DFT results

crystal; symmetry; system; theory; remark; result; experimental value
Nb3Ru4Al; R-3m; -; PBEsol; -; lowest Γ-point phonon frequency excluding acoustic modes (imaginary reported as negative) 93.01 cm^-1; -
rhombohedral VTiCN; R3m; -; PBEsol; -; "electronic DOS in a window of about ±0.2 eV centered on the Fermi energy 0.410 states/eV per atom; average vF 4.390 10⁵ m/s"; -
MgGeO3; R32; -; r2SCAN; -; bulk modulus B 197 GPa; MgGeO3 (ilmenite, R-3): bulk modulus 187 GPa (cubic-anvil XRD)
cubic Ba2TlSbO6; Fm-3m; -4.5% biaxial strain in the (001) plane, other dimensions held; PET-MAD-S 1.6 (machine-learned potential); -; "strain energy per atom 70.08 meV/atom; mean biaxial stress (tension positive) -19.13 GPa"; -
Cr2FeN; P63/mmc; -; TM; -; electronic DOS in a window of about ±0.2 eV centered on the Fermi energy 0.980 states/eV per atom; -
C6H10INO2; P-1; at 4 GPa; LDA; -; electron band mass 2.63 m_e; -
RaPdCl6; R-3m; -; LDA; -; theoretical energy gap 0.64 eV; -
L12 CoPt3; -; -1% biaxial strain in the (110) plane; vdW-DF-cx; -; "electronic DOS in a window of about ±0.2 eV centered on the Fermi energy 1.412 states/eV per atom; average vF 3.260 10⁵ m/s; spin polarisation in the vicinity of the Fermi level -40.95 %; maximum spin magnetic moment on a single atom 1.864 μ_B; strain energy per atom 2.952 meV/atom; mean biaxial stress (tension positive) -4.252 GPa"; unstrained CoPt3 (Pm-3m): ordered moment 1.64 μB (for Co, polarized neutron diffraction)
orthorhombic SrAsF; Cmcm; -; SevenNet-l3i5 (machine-learned potential); doubtful: it relaxed to a cell whose proportions differ from the given one's by over 8%; lowest Γ-point phonon frequency excluding acoustic modes (imaginary reported as negative) 49.40 cm^-1; -
monoclinic AuSbSe; C2/m; -; PBEsol; -; V/N 24.9 Å³/atom; -
orthorhombic Nb2V2PdIn; Cmm2; -; PBEsol; -; electronic DOS in a window of about ±0.4 eV centered on the Fermi energy 0.828 states/eV per atom; -
NbS2; P-6m2; -; rev-vdW-DF2; -; V/N 20.7 Å³/atom; -
hexagonal CaZnOTe; P6_3mc; on the lattice of SrZnOTe; HSE06; -; theoretical smallest valence-to-conduction band gap at the same k-point 2.505 eV; -
trigonal CsGeO6Br; P312; -; vdW-DF3-opt2; -; V/N 16.0 Å³/atom; -
hexagonal V4C2AsSe; P-6m2; -; PBEsol+DMFT; -; "max. long-lived d moment (PM state) 0.271 μ_B; max. instantaneous d moment 1.822 μ_B; quasiparticle mass enhancement factor m*/mb 1.277"; -
wolframite NiWO4; -; +3% uniaxial strain along [010]; HSE06; -; "unit-cell parameter a 4.565 Å; lattice parameter b 5.844 Å; unit cell dimension c 4.883 Å; theoretical density 7.815 g cm⁻³; nearest-neighbor distance averaged over all atoms 1.871 Å; smallest first-neighbour distance of oxygen 1.797 Å"; NiWO4 (monoclinic wolframite, P2/c): a = 4.599, c = 4.907 Å (diffraction, on the paper's own axes)
cubic perovskite SrNbO3; Pm-3m; at 5 GPa; r2SCAN; -; "unit-cell parameter a 4.005 Å; theoretical density 5.908 g cm⁻³; nearest-neighbor distance averaged over all atoms 2.168 Å; smallest first-neighbour distance of oxygen 2.002 Å; maximum distance from O to its first-shell neighbors 2.002 Å; volume change -2.470 %"; SrNbO3 (cubic perovskite, Pm-3m) at ambient pressure: a = 4.02 Å
orthorhombic PdAl; Cmcm; -; r2SCAN; -; "electronic DOS in a window of about ±0.2 eV centered on the Fermi energy 0.352 states/eV per atom; average vF 8.249 10⁵ m/s"; -
tetragonal SrIn2O4; I4/mmm; -; r²SCAN+D3(BJ); -; Debye temperature from elastic constants 408.9 K; -
tetragonal Hf2Ir2CoNiAl2; P-4m2; +2% uniaxial strain along [100]; PBEsol; -; "electronic DOS in a window of about ±0.2 eV centered on the Fermi energy 0.504 states/eV per atom; spin polarisation in the vicinity of the Fermi level 17.45 %; maximum spin magnetic moment on a single atom 0.994 μ_B; strain energy per atom 3.734 meV/atom; uniaxial stress σ (positive in tension) 3.871 GPa"; -
orthorhombic Sr4AuIn3; Pmm2; -; PBEsol; "doubtful: it relaxed to a cell whose proportions differ from the given one's by over 8%; without LO-TO splitting"; ω_max(Γ) 143 cm^-1; -
Ta3Mn8Mg; P3m1; -; MACE-MPA-0 (machine-learned potential); -; "polycrystalline shear modulus in the Voigt-Reuss-Hill approximation 60.21 GPa; Hill-averaged Young's modulus 163.3 GPa; elastic stiffness constant C11 276.6 GPa; elastic stiffness constant C12 156.6 GPa; elastic stiffness constant C13 139.0 GPa; elastic stiffness constant C33 281.1 GPa"; -
hexagonal Nb3Ir3Ge2Si; P-62m; -; LAK; doubtful: it includes the strain energy of another functional's geometry; formation enthalpy -0.65 eV per atom; -
tetragonal ZrNiGe4; P4/mmm; -; PBEsol; -; V/N 17.4 Å³/atom; -